compound & space group & case & functional & remark & result & lab value \\
\hline
Zn3As2 & P42/nmc & on the r2SCAN structure & PBE0 & - & calculated minimum direct energy gap 1.21 eV & Zn3As2 (I41/acd): band gap 1.0 eV \\
L12 Cu3Au & - & - & DFT-PBEsol & - & longitudinal wave velocity vl 4.43 km s⁻¹; shear-wave speed 2.12 km s⁻¹; Debye temperature TD 300 K & Debye temperature 285 K (calorimetric, ordered) \\
thallium vanadium sulfide & I-43m, cubic & r2SCAN+rVV10 optimized structure & DD-RSH-CAM with spin-orbit coupling & - & calculated energy band gap 2.8 eV & band gap 1.76 eV (cubic, photoconductivity) \\
rhombohedral perovskite caesium germanium iodide & - & - & DFT-HSE06 & - & volume 45 Å³ per atom & volume 42.79 Å³/atom (293 K, diffraction) \\
wurtzite cadmium(II) sulfide & - & - & r2SCAN0 & - & bulk elastic modulus 64 GPa & bulk modulus 62.7 GPa (wurtzite) \\
BaLa2In2S7 & Pbam, orthorhombic & - & BEEF-vdW & - & heat of formation -1.6 eV atom⁻¹ & - \\
TlAsS2 & P21/c, monoclinic & - & HSE06, corrected for spin-orbit coupling & - & calculated minimum direct energy gap 2.42 eV & band gap 1.8 eV (lorandite) \\
half-Heusler LuPtBi & - & - & DFT-r2SCAN & - & longitudinal wave velocity vl 3.54 km s⁻¹; shear-wave speed 1.88 km s⁻¹; Debye temperature TD 216 K & Debye temperature 190 K (cubic half-Heusler, calorimetric, specific heat) \\
H-form phosphorus(V) oxide & - & - & r2SCAN+rVV10 & - & unit-cell parameter a 9.924 angstrom; lattice constant c 13.397 angstrom & a = 10.31, c = 13.3 Å (metastable rhombohedral, hexagonal axes) \\
Heusler Rh2MnGe & Fm-3m & - & r2SCAN+rVV10 & - & heat of formation -0.6 eV atom⁻¹ & - \\
CaGa2O4 & Pna21 & - & r2SCAN+rVV10 & - & heat of formation -2.5 eV atom⁻¹ & - \\
KTaO3 & Pm-3m & - & PBE0 & without LO-TO splitting & maximum zone-center phonon frequency (no LO-TO splitting) 529 1/cm & highest zone-centre phonon 543 cm⁻¹ (powder, 300 K, infrared reflectivity) \\
cubic disodium sulfide & - & - & r2SCAN+D4 & - & C33 58.6 GPa; C44 19.7 GPa; C66 19.7 GPa & C44 21.3 GPa (antifluorite) \\
C15 ZrZn2 & - & - & revPBE+D3 & - & unit-cell parameter a 7.246 angstrom & a = 7.41 Å (cubic) \\
CuAlTe2 & I-42d & - & MS2 & - & heat of formation -0.3 eV atom⁻¹ & - \\
diantimony pentoxide & C2/c, monoclinic & - & DFT-r2SCAN & - & cohesive energy 4.13 eV atom⁻¹ & cohesive energy 4.2 eV per atom \\
B2 ruthenium aluminide & - & - & r2SCAN0 & - & unit-cell parameter a 2.959 angstrom & a = 2.992 Å (quoted from Fleischer et al.) \\
ilmenite-type nickel titanium oxide & - & - & HSEsol & - & heat of formation -2.6 eV atom⁻¹ & formation enthalpy -1202.4 kJ/mol (298 K) \\
Ce3Ga3Ge2O10S3 & P-62c, hexagonal & - & AM05 & - & local spin moment on Ce 0.90 μ_B & - \\
wurtzite GaN & P63mc & - & PBE+D3 & the highest of several in any direction & νLO(Γ) 714 1/cm & zone-centre LO phonon 92 meV, or 742 cm⁻¹ \\
Heusler Ru2TiSn & - & - & DFT-r2SCAN & - & heat of formation -0.6 eV atom⁻¹ & - \\
geikielite (MgTiO3) & R-3 & - & B3LYP & - & electronic part of the relative permittivity (εel) 4.11 & - \\
zinc-blende cuprous bromide & - & - & LAK & - & volume 24 Å³ per atom & volume 23.03 Å³/atom (diffraction) \\
body-centered orthorhombic beryllium hydride & - & structure from r2SCAN relaxation & RPA & - & cohesive energy 2.74 eV atom⁻¹ & - \\